Calculated properties

A surface Si atom (bonded to 4 O; 2.2 Å below the adsorbate-free surface's top heavy atom) beside reacted Cl2 (split into CH3Cl (with CH3 from the slab, with no bond to the surface) and Cl (on Si)) on amorphous SiO2 with 4.1 Si-CH3 per nm² (coverage 0.69 per nm²) was studied in r²SCAN+rVV10 (remark: one small patch, and a learned potential made the glass; other products may be lower), where its d_min(Si–O) equals 1.60 angstrom and its longest Si–O bond equals 1.64 angstrom. When Pt5Al3 (Pbam) is measured, the formation enthalpy is -704 kJ/mol (quoted from the de Boer and Pretorius compilations). orthorhombic intermetallic Pt5Al3 (Pbam, orthorhombic) was studied in r²SCAN+rVV10//rev-vdW-DF2, where its formation enthalpy equals -0.95 eV per atom. Within r²SCAN, an O atom (bonded to 4 In; 3.56 Å from the defect) at interstitial H (charge -1; as a hydroxyl; nearest metals Zn at 2.4 Å, Ga at 2.4 Å, Ga at 2.5 Å, Ga at 2.6 Å and In at 2.7 Å) in amorphous InGaZnO4 with a low mass density of 5.53 g cm⁻³ (remark: such values missed their lab check; a learned potential made the glass; metals trap two of the electrons, and in HSE06 such forms are almost never as stable as charge +1; includes a lasting rearrangement of the glass) is found to have a nuclear quadrupole coupling constant C_Q of ¹⁷O of -1.48 MHz and an EFG tensor asymmetry of 0.62. the gas-phase dissociation Pd(hfac) → Pd + hfac (hfac: hexafluoroacetylacetonato) was studied in ωB97M-V//ωB97X-D3(BJ) (remark: not checked against measurements), where its energy required to break the bond at T = 0 K equals 2.79 eV. Within scalar-relativistic r²SCAN, a neutral Pt atom interacting with a neutral Bi atom in vacuum (lowest state found, positive when the dipole vector (− to +) points toward Bi) is found to have a dipole moment at a separation of 1.6 Å of 0.51 D, a dipole moment at a separation of 1.8 Å of 0.50 D, a dipole moment at a separation of 2 Å of 0.73 D, a dipole moment at a separation of 2.2 Å of 1.09 D and a dipole moment at a separation of 2.4 Å of 1.45 D. Within r²SCAN, layered hexagonal Zn0.67Mg0.33O, held flat, with Y substituted on 8.33% of cation sites and 4.17% of cation sites left vacant for charge compensation (no applied stress, one SQS realization with cell contents Zn26Mg16Y4O48) (remark: not checked against measurements) is found to have a lattice constant a of 3.495 angstrom and a cell length c of 4.355 angstrom. the reaction Ti(N(CH3)2)2Cl* + Al(CH3)2Cl2* → Ti(N(CH3)2)2(CH3)Cl* + Al(CH3)Cl2* on Al-terminated γ-TiAl(110) was studied in rev-vdW-DF2 (remark: this method puts whole depositions too far uphill), where its ΔE_rxn (species adsorbed separately) equals -0.23 eV. CO adsorbed on Ru(0001)-(2×2)-O with 0.25 ML O in hcp hollows (0.99 intact molecules per nm²) was studied in RPBE, where its shortest adsorbate–surface C–Ru distance equals 1.90 angstrom. Within PBEsol, the band of the skeletal bend at CH2 bonded to C and N (one mode per cell) at the reacting site after the step Hf(NEtMe)4 → Hf(NEtMe)3* + NEtMe* on pristine Si(100) in the p(2×2) asymmetric-dimer structure (simulation cell of 1.2 nm²) (remark: not checked against measurements; the product may have lower forms; rough, from few k-points) is found to have an IIR per cell (in-plane, x + y) of 27 km/mol. SiMe3(OEt) adsorbed on amorphous HfO2 with 6.7 OH per nm² (0.84 intact molecules per nm²) was studied in r²SCAN+rVV10 (remark: one small patch, and a learned potential made the glass), where its shortest adsorbate–surface O–Hf distance equals 2.42 angstrom, its largest Si-O bond length change upon adsorption equals 0.049 angstrom, its largest C-O bond length change upon adsorption equals 0.033 angstrom and its largest C-H bond length change upon adsorption equals -0.011 angstrom. Within PBE0-D3(BJ), gaseous [Zr(nPr)4]2 is found to have a dipole moment μ of 3.25 D, an orbital energy of the HOMO of -6.33 eV, a calculated HOMO-LUMO energy gap of 4.96 eV, a zero-point vibrational energy (ZPVE) of 1938.0 kJ/mol, an absolute entropy at 298 K (standard state) of 1039 J/(mol K) and a harmonic wavenumber of the strongest infrared band of 3109 1/cm. The reaction [C2H3O2]* + MoOCl4 → Cl* + [C2H3O2]MoOCl3* at a full inhibitor layer of acetic acid (bound by AcOH + OH* → C2H3O2* + H2O; 5.4 per nm²) on non-crystalline Al2O3 with 7.2 surface OH groups per square nanometer (supercell area of 1.11 nm²) was studied in rev-vdW-DF2//r²SCAN+rVV10 (remark: not checked against measurements; one patch of a glass that a learned potential made; other bonds change too; the reference layer relaxed to a lower form; the slab has a lower form), where its adsorbed-product state energy with respect to the isolated reactants equals 0.62 eV. Ir_3 cluster supported on a MoS2 monolayer (unreacted with the surface) was studied in rev-vdW-DF2 (remark: the same calculation in r2SCAN+rVV10 missed its lab check; rests on an intact structure that is metastable against reacting with the surface), where its energy of the heaped or upright form less the flat-lying form equals -0.22 eV. A Ga atom (neighbours O at 1.79, 1.83, 1.91 and 1.91 Å; nearest metal Ga at 2.99 Å; 2.95 Å from the defect) at interstitial H (charge 0; as H on metal; nearest metals Zn at 1.9 Å, Ga at 2.2 Å, Ga at 2.8 Å, Ga at 2.9 Å and Ga at 3.0 Å) in a-Ga-Zn-O (cation ratio Ga:Zn = 5:1) was studied in HSE06 on r²SCAN geometries (remark: a learned potential made the glass; this form is never the stable one in HSE06), where its s-orbital spin population in the atom's PAW sphere equals -0.001 electrons, its atomic p spin population (PAW sphere) equals -0.002 electrons and its local d spin magnetization in the PAW sphere equals 0.000 electrons. Within HSE06, F on C's site next to a vacancy of Si in 4H-SiC (P63mc) (4H polytype, charge 0, spin 1/2, on the hexagonal site of C and the quasi-cubic site of Si, about C1 symmetry, nucleus: C with 4 Si at 1.88 to 1.90 Å, 2.93 Å from the atom with the most spin) is found to have a carbon-13 contact hyperfine coupling of 14.8 MHz, a ¹³C anisotropic hyperfine parameter b (A∥ = a + 2b) of 5.70 MHz, a Voronoi spin population of the atom of 0.048 electrons, a s-orbital spin population in the atom's PAW sphere of 0.003 electrons and a PAW-sphere p spin population of the atom of 0.030 electrons. Within harmonic transition-state theory on r²SCAN+rVV10//rev-vdW-DF2, CH3CCH* dissociation to CH2CCH* + H* at the (111) surface of molybdenum (remark: the same calculation in rev-vdW-DF2 missed its lab check on barriers) is found to have a 200 °C forward rate constant, log10(k/s⁻¹) of 8.7, a 300 °C forward rate constant, log10(k/s⁻¹) of 9.4, a 400 °C forward rate constant, log10(k/s⁻¹) of 9.9, a log10(k_rev/s⁻¹) at 300 °C, per site at unit coverages of 4.6 and a common logarithm of the reaction probability per molecule striking the surface from the gas at 300 °C of 0.0. Within r²SCAN with semicore states, a Zn atom (bonded to 5 O at 1.94 to 2.11 Å) in a-In-Zn-O (cation ratio In:Zn = 1:2) (non-defective cell, melt-quench realization 1) (remark: such values missed their lab check; a learned potential made the glass) is found to have a QCC C_Q for Zn-67 of 11.8 MHz. Within CCSD(T)//ωB97X-D3(BJ), the gas-phase dissociative ionization e⁻ + MgMe → Mg + CH3⁺ + 2 e⁻ (remark: not checked against measurements) is found to have a thermochemical reaction threshold ΔE(0 K) of 10.82 eV. H2SO4(aq) ⇌ H⁺(aq) + HSO4⁻(aq) (ligand, in any protonation state: sulfate) was studied in LC-ωPBE-D3(BJ)/SMD//B3LYP-D4 with no outer waters and a literature proton hydration energy (remark: the same calculation in ωB97M-V/SMD missed its lab check; the method's mean absolute error on like measurements is 3.8 log units), where its pKa (25 °C) equals -8.6. Within scalar-relativistic ωB97M-V, a neutral H atom interacting with a neutral Pt atom in vacuum (lowest-energy state found, with respect to the isolated atoms) (remark: not checked against measurements; lacks spin-orbit coupling, which matters here) is found to have a pair interaction energy at an interatomic distance of 0.45 Å of 180.8 eV, a pair interaction energy at an interatomic distance of 0.5 Å of 131.2 eV, a pair interaction energy at an interatomic distance of 0.6 Å of 70.81 eV, a pair interaction energy at an interatomic distance of 0.7 Å of 38.76 eV, a pair interaction energy at an interatomic distance of 0.8 Å of 20.84 eV and a pair interaction energy at an interatomic distance of 0.9 Å of 10.44 eV. Within LDA + Kubo-Greenwood on PBEsol geometries, N atoms randomly occupying interstitial sites in cubic intermetallic NiAl (Pm-3m, cubic) (concentration of 11.8 per 100 host sites, no thermal vibrations, isotropic average) (remark: not checked against measurements) is found to have a residual (zero-temperature) resistivity of 156 micro-ohm cm and a concentration-normalised residual resistivity of the defects of 13 μΩ cm per % of sites. the NH3* → NH2* + H* step on ruthenium/silicon-terminated CsCl-type RuSi(110) was studied in r²SCAN+rVV10//rev-vdW-DF2 (remark: not checked against measurements), where its ΔE_rxn (species adsorbed separately) equals 0.50 eV. Within HSE06, Si_Te in free-standing monolayer 2H-MoTe2 (remark: depends on the cell's size; such values missed their lab check) is found to have a donor level (1+/0) above Ev of -0.15 eV, a donor level (1+/0) below Ec of 1.72 eV and a vacuum-aligned ε(+1/0) of -5.37 eV. Within PBE0-D3(BJ)//ωB97X-D3(BJ), the gas-phase dissociative ionization e⁻ + AlMeBr → AlBr + CH3⁺ + 2 e⁻ (remark: not checked against measurements) is found to have a thermochemical reaction threshold ΔE(0 K) of 11.57 eV.